With HSE06's gap, shifted by Allen-Heine-Cardona theory (r²SCAN) and a learned potential's expansion (of a structure that only it relaxed), we obtain for CuNa2P (Cmcm, orthorhombic) a band gap energy E_g at room temperature (phonons calculated with r2SCAN) of 1.24 eV.

Calculations on LiPO3 (lithium metaphosphate) (C2/c, monoclinic) with HSE06 hybrid DFT yield an atomic volume of 11 Å³/atom. As measured, LiPO3 (P21/c) has a volume of 11.91 Å³/atom (diffraction).

Calculations on Nb3SeI6 (Cm) with r²SCAN+rVV10 yield a formation energy per atom of -0.7 eV/atom.

With r2SCAN meta-GGA, we obtain for K3U4O13 (I4/mmm) a crystal density of 7.02 g/cm³, a formation energy with respect to competing phases of 120 meV per atom, a crystal binding energy relative to isolated atoms of 6.10 eV/atom and a density of states at the Fermi energy of 0.55 per eV per atom.

Calculations on LiV2Cl6 (Pnn2) with r2SCAN meta-GGA yield a maximum local moment m_max of 2.18 μ_B, a μ_0M_s of 0.31 T, a Fermi-level spin polarization magnitude of 100 % and a lowest energy among non-FM spin configurations, referenced to FM of 8 meV per magnetic atom.

Calculations on Mn2K2RbF7 (I4/mmm, tetragonal) with PBEsol+DMFT at 600 K yield a proportion of states on the magnetic ions at the poorer edge of the DMFT band gap, defined as 0 if the gap is absent or set by a broad band of 60 % and a mean long-time local moment on manganese in dynamical mean-field theory of 4.9 μ_B.

Calculations on NiAg3Cl8 (P-3, trigonal) with r²SCAN+U yield a net spin moment of 0.0 μB per atom.

With r2SCAN meta-GGA, we obtain for Mn2O3 (C2/c) an atomic volume of 10 Å³/atom. Measurements on Mn2O3 (Ia-3) find a volume of 10.48 Å³/atom (diffraction).

Calculations on Sn6Mn6Zr (P6/mmm, hexagonal) with r²SCAN+rVV10 yield a formation energy per atom of -0.2 eV/atom.

Calculations on K2MnF4 (potassium tetrafluoromanganate(II)) (I4/mmm, tetragonal) with HSE06 hybrid DFT yield an atomic volume of 17 Å³/atom.

With r²SCAN+U, we obtain for MnV3O4 (R-3m) an atomic volume of 10 Å³/atom.

Calculations on Co5Li (C2/m, monoclinic) with r2SCAN meta-GGA yield a maximum local moment m_max of 2.03 μ_B, a μ_0M_s of 1.64 T, a Fermi-level spin polarization magnitude of 64 % and a lowest energy among non-FM spin configurations, referenced to FM of 177 meV per magnetic atom.